DFT-PBE predicts that Mg3ZnO4 (C2/m) has a formation energy from the elements of -2.34 eV/atom.

Tersoff (force field) gives Si5Ge3 (P-43m) (-1% biaxial strain in the (110) plane) a strain energy per atom of 2.647 meV/atom and a half-trace of the in-plane stress tensor (compression negative) of -2.028 GPa.

DFT-PBE predicts that ZnSnAs2 (P-4m2) (remark: without LO-TO splitting) has a highest Γ-point phonon frequency of 222 1/cm.

MACE-MPA-0 (machine-learned potential) gives hexagonal close-packed Sn (remark: without LO-TO splitting) a highest Γ-point phonon frequency of 80 1/cm. Experimentally, Sn (beta-Sn, body-centred tetragonal, I41/amd) has a highest zone-centre phonon of 125.1 cm⁻¹ (300 K, Raman scattering).

PET-OMAD-S (machine-learned potential) gives PbTiO3 (I4/mcm) (pressure: 8 GPa) a V/N of 11.6 Å³/atom. In experiments on PbTiO3 (P4mm) at ambient pressure, the volume is 12.68 Å³/atom (298 K, diffraction).

DFT-PBE gives cubic LaFeO3 (Pm-3m) (pressure: 7.5 GPa) an electronic DOS in a window of about ±0.2 eV centered on the Fermi energy of 0.494 states/eV per atom and a spin polarization near EF of -64.85 %.

DFT-PBEsol predicts that MgSn2CoO4 (Pm) has an average nearest-neighbor distance at the 4-coordinate Sn site of 2.444 Å.

DFT (LDA) predicts that B2 CoFe (Pm-3m) has a magnetization M of 2.21 μ_B/atom. Experiment gives CoFe (Pm-3m) a saturation moment per atom of 2.42 μB (magnetization).

PET-MAD-S 1.6+D3(BJ) (machine-learned potential) predicts that Pb2HfTiO6 (I4/m) (-1.6% biaxial strain in the (001) plane) has a V/N of 12.7 Å³/atom.

PET-OMat-S (machine-learned potential) gives Al4P2AsSb (R3m) a Voigt–Reuss–Hill shear modulus of 36.17 GPa, a VRH-averaged elastic modulus E of 91.68 GPa, an elastic stiffness c11 of 115.8 GPa, an elastic stiffness c12 of 38.61 GPa, an elastic stiffness c13 of 36.61 GPa and an elastic stiffness c33 of 137.1 GPa.

PW91 predicts that a freestanding sheet of HfPtSe4 has a VBM depth below vacuum of 5.55 eV.

DFT-r2SCAN gives InGa4AlN6 (Cm) a conduction-band effective mass of 0.19 mₑ.

DFT-PBE gives PtNi3 (C2/m) (+2% [010] uniaxial strain, lateral dimensions fixed) a magnetization M of 0.57 μ_B/atom. Experimentally, unstrained Ni0.75Pt0.25 (alloy) has a saturation moment per atom of 0.44 μB.

DFT-PBEsol gives RuCu (Cmmm) a mass density of 10.66 g/cm³, an average nearest-neighbor distance of 2.557 Å, a cell parameter a of 2.674 Å, a cell length b of 4.360 Å, a unit-cell edge length c of 4.397 Å and an average nearest-neighbor distance at the 14-coordinate Ru site of 2.733 Å.

MACE-MPA-0 (machine-learned potential) predicts that LiTaTeO6 (Imma) has a lowest zone-centre optic mode frequency (negative when imaginary) of -268.4 1/cm.

DFT-PBE gives Mg3CdZn2O6 (P3m1) (+2% biaxial strain in the (0001) plane) a V/N of 13.2 Å³/atom.